Simulation summary

## hexagonal Ni7Pd2 (P-62m)
EAM (force field) results
C44: 8.90 GPa
Hill-averaged Poisson ratio: 0.410
longitudinal acoustic velocity (polycrystalline average): 4.272 km s⁻¹
polycrystalline transverse sound velocity: 1.671 km s⁻¹
Debye temperature derived from elastic moduli: 244.9 K

## ScTiTaO6 (P-31c)
SevenNet-0 (machine-learned potential) results
C44: 75.78 GPa
Hill-averaged Poisson ratio: 0.301
longitudinal acoustic velocity (polycrystalline average): 6.673 km s⁻¹
polycrystalline transverse sound velocity: 3.558 km s⁻¹
Debye temperature derived from elastic moduli: 522.0 K

## ScZn2SbO6 (R3)
MACE-MPA-0 (machine-learned potential) results
C44: 67.29 GPa
Hill-averaged Poisson ratio: 0.302
longitudinal acoustic velocity (polycrystalline average): 6.700 km s⁻¹
polycrystalline transverse sound velocity: 3.566 km s⁻¹
Debye temperature derived from elastic moduli: 525.5 K

## Pd6AuCu (P4/mmm)
DFT (PBEsol) results
C44: 84.53 GPa
Hill-averaged Poisson ratio: 0.365
longitudinal acoustic velocity (polycrystalline average): 4.616 km s⁻¹
polycrystalline transverse sound velocity: 2.131 km s⁻¹
Debye temperature derived from elastic moduli: 293.3 K

## trigonal W2MoSiC4 (P3m1), P3m1 configuration, 30% heteroatomic pairs
PET-MAD-S 1.6 (machine-learned potential) results
C44: 13.37 GPa
Γ-point frequency of the computational cell's topmost phonon branch: 775.5 cm^-1
relative energy taking the P3m1 atomic ordering with 20% unlike-species pairs as zero: 2.958 meV per atom
Hill-averaged Poisson ratio: 0.413

## tetragonal CO2 (P42/mnm), external pressure of 1.5 GPa
PET-MAD-S 1.6+D3(BJ) (machine-learned potential) results
C44: 12.94 GPa
Hill-averaged Poisson ratio: 0.330
experiment: CO2 (Pa-3) at ambient pressure: Poisson's ratio 0.26 (80 K)

## trigonal BaRhO6Br (P312), same cell size and shape as BaRhO6I
MACE-MPA-0 (machine-learned potential) results
C44: 21.53 GPa
Hill-averaged Poisson ratio: 0.409
longitudinal acoustic velocity (polycrystalline average): 3.971 km s⁻¹
polycrystalline transverse sound velocity: 1.561 km s⁻¹
Debye temperature derived from elastic moduli: 209.2 K

## rhombohedral Ag2MnSO6 (R3)
SevenNet-0+D3(BJ) (machine-learned potential) results
C44: 8.23 GPa
Hill-averaged Poisson ratio: 0.406

## tetragonal ordered Sn0.5Si2.5N4 (I-4)
PET-OMAD-S (machine-learned potential) results
C44: 152.6 GPa
Hill-averaged Poisson ratio: 0.297
empirical-model Hv: 16.39 GPa
longitudinal acoustic velocity (polycrystalline average): 9.451 km s⁻¹
polycrystalline transverse sound velocity: 5.080 km s⁻¹
Debye temperature derived from elastic moduli: 772.0 K

## FePd4Ni4 (I4/mmm)
EAM (force field) results
C44: 78.08 GPa
Hill-averaged Poisson ratio: 0.363
longitudinal acoustic velocity (polycrystalline average): 4.648 km s⁻¹
polycrystalline transverse sound velocity: 2.158 km s⁻¹
Debye temperature derived from elastic moduli: 308.2 K

## Al5PtCo2 (I4/mmm)
EAM (force field) results
remark: doubtful: it relaxed to a cell whose proportions differ from the given one's by over 8%
C44: 64.37 GPa
Hill-averaged Poisson ratio: 0.345
longitudinal acoustic velocity (polycrystalline average): 5.641 km s⁻¹
polycrystalline transverse sound velocity: 2.745 km s⁻¹
Debye temperature derived from elastic moduli: 376.0 K

## rhombohedral HgZn4S2Te3 (R3m)
Stillinger-Weber (force field) results
C44: 22.80 GPa
Hill-averaged Poisson ratio: 0.344
longitudinal acoustic velocity (polycrystalline average): 4.468 km s⁻¹
polycrystalline transverse sound velocity: 2.181 km s⁻¹
Debye temperature derived from elastic moduli: 247.2 K

## tetragonal Ag4Ni4Bi (I4/mmm)
PET-OMat-S (machine-learned potential) results
C44: 39.65 GPa
Hill-averaged Poisson ratio: 0.369
longitudinal acoustic velocity (polycrystalline average): 3.792 km s⁻¹
polycrystalline transverse sound velocity: 1.729 km s⁻¹
Debye temperature derived from elastic moduli: 231.6 K

## rhombohedral CaLa2GeO6 (R-3)
MACE-MPA-0 (machine-learned potential) results
C44: 38.24 GPa
Hill-averaged Poisson ratio: 0.315
longitudinal acoustic velocity (polycrystalline average): 5.429 km s⁻¹
polycrystalline transverse sound velocity: 2.820 km s⁻¹
Debye temperature derived from elastic moduli: 394.8 K

## tetragonal Co2PdNi4 (I4mm)
EAM (force field) results
C44: 100.8 GPa
Hill-averaged Poisson ratio: 0.325
longitudinal acoustic velocity (polycrystalline average): 5.251 km s⁻¹
polycrystalline transverse sound velocity: 2.672 km s⁻¹
Debye temperature derived from elastic moduli: 393.7 K

## CuPd5Cd2 (I4/mmm)
SevenNet-l3i5 (machine-learned potential) results
C44: 72.69 GPa
Hill-averaged Poisson ratio: 0.371
longitudinal acoustic velocity (polycrystalline average): 4.165 km s⁻¹
polycrystalline transverse sound velocity: 1.884 km s⁻¹
Debye temperature derived from elastic moduli: 250.6 K

## Sc3SnP2 (P63/mmc)
SevenNet-l3i5 (machine-learned potential) results
C44: 43.49 GPa
Hill-averaged Poisson ratio: 0.336
longitudinal acoustic velocity (polycrystalline average): 5.323 km s⁻¹
polycrystalline transverse sound velocity: 2.646 km s⁻¹
Debye temperature derived from elastic moduli: 321.8 K

## hexagonal Zr2AlO (P63/mmc), same cell size and shape as Ti2AlO
MACE-MPA-0 (machine-learned potential) results
C44: 153.9 GPa
Hill-averaged Poisson ratio: 0.421
longitudinal acoustic velocity (polycrystalline average): 7.068 km s⁻¹
polycrystalline transverse sound velocity: 2.610 km s⁻¹
Debye temperature derived from elastic moduli: 376.1 K

## LuCo2As2 (I4/mmm)
SevenNet-l3i5 (machine-learned potential) results
C44: 21.92 GPa
Hill-averaged Poisson ratio: 0.393
longitudinal acoustic velocity (polycrystalline average): 4.310 km s⁻¹
polycrystalline transverse sound velocity: 1.811 km s⁻¹
Debye temperature derived from elastic moduli: 243.7 K

## tetragonal CaCdZnSi2 (I-4m2)
MACE-MPA-0 (machine-learned potential) results
C44: 16.50 GPa
Hill-averaged Poisson ratio: 0.329
longitudinal acoustic velocity (polycrystalline average): 4.354 km s⁻¹
polycrystalline transverse sound velocity: 2.200 km s⁻¹
Debye temperature derived from elastic moduli: 270.3 K

## rhombohedral TiHgS2 (R-3m)
PET-OMAD-S (machine-learned potential) results
C44: 3.72 GPa
Hill-averaged Poisson ratio: 0.336

## SrRu2O6 (P63/mcm)
N12 results
C44: 27.83 GPa
Hill-averaged Poisson ratio: 0.340
longitudinal acoustic velocity (polycrystalline average): 5.330 km s⁻¹
polycrystalline transverse sound velocity: 2.624 km s⁻¹
Debye temperature derived from elastic moduli: 367.9 K

## KLaFeCl6 (P312)
SevenNet-l3i5 (machine-learned potential) results
C44: 5.64 GPa
Hill-averaged Poisson ratio: 0.353
longitudinal acoustic velocity (polycrystalline average): 2.817 km s⁻¹
polycrystalline transverse sound velocity: 1.341 km s⁻¹
Debye temperature derived from elastic moduli: 142.3 K

## tetragonal MgNi2Al (P4/mmm)
MACE-MPA-0 (machine-learned potential) results
C44: 84.48 GPa
Hill-averaged Poisson ratio: 0.298
longitudinal acoustic velocity (polycrystalline average): 5.810 km s⁻¹
polycrystalline transverse sound velocity: 3.115 km s⁻¹
Debye temperature derived from elastic moduli: 440.4 K

## tetragonal Ba2ScS4 (I4/mmm)
SevenNet-l3i5 (machine-learned potential) results
C44: 10.53 GPa
Hill-averaged Poisson ratio: 0.338
longitudinal acoustic velocity (polycrystalline average): 4.352 km s⁻¹
polycrystalline transverse sound velocity: 2.151 km s⁻¹
Debye temperature derived from elastic moduli: 236.7 K

## rhombohedral GeSi8C (R3m), same cell size and shape as SnSi8C
PET-MAD-S 1.6 (machine-learned potential) results
C44: 54.31 GPa
Hill-averaged Poisson ratio: 0.203
longitudinal acoustic velocity (polycrystalline average): 7.496 km s⁻¹
polycrystalline transverse sound velocity: 4.575 km s⁻¹
Debye temperature derived from elastic moduli: 560.2 K

## hexagonal CePtSi (P63/mmc)
DFT (PBEsol) results
C44: 44.74 GPa
Hill-averaged Poisson ratio: 0.343
longitudinal acoustic velocity (polycrystalline average): 4.256 km s⁻¹
polycrystalline transverse sound velocity: 2.082 km s⁻¹
Debye temperature derived from elastic moduli: 257.1 K

## tetragonal Ag4SnTe4 (I-42m)
PET-OMat-S (machine-learned potential) results
C44: 9.44 GPa
Hill-averaged Poisson ratio: 0.401
longitudinal acoustic velocity (polycrystalline average): 2.543 km s⁻¹
polycrystalline transverse sound velocity: 1.034 km s⁻¹
Debye temperature derived from elastic moduli: 111.3 K

## trigonal Ti2Ni12Si7 (P-3)
MACE-MPA-0 (machine-learned potential) results
C44: 91.15 GPa
Hill-averaged Poisson ratio: 0.335
longitudinal acoustic velocity (polycrystalline average): 6.004 km s⁻¹
polycrystalline transverse sound velocity: 2.993 km s⁻¹
Debye temperature derived from elastic moduli: 435.5 K

## rhombohedral Pb2Mg2SnSe5 (R3m)
PET-MAD-S 1.6 (machine-learned potential) results
C44: 36.86 GPa
Hill-averaged Poisson ratio: 0.276
longitudinal acoustic velocity (polycrystalline average): 3.809 km s⁻¹
polycrystalline transverse sound velocity: 2.118 km s⁻¹
Debye temperature derived from elastic moduli: 238.8 K

## tetragonal AgCuZnSiS4 (I-4)
PET-OMAD-S+D3(BJ) (machine-learned potential) results
C44: 36.75 GPa
Hill-averaged Poisson ratio: 0.362
longitudinal acoustic velocity (polycrystalline average): 5.271 km s⁻¹
polycrystalline transverse sound velocity: 2.453 km s⁻¹
Debye temperature derived from elastic moduli: 312.3 K

## hexagonal MoCo7 (P-6m2)
MACE-MPA-0 (machine-learned potential) results
C44: 83.58 GPa
Hill-averaged Poisson ratio: 0.294
longitudinal acoustic velocity (polycrystalline average): 6.053 km s⁻¹
polycrystalline transverse sound velocity: 3.271 km s⁻¹
Debye temperature derived from elastic moduli: 484.0 K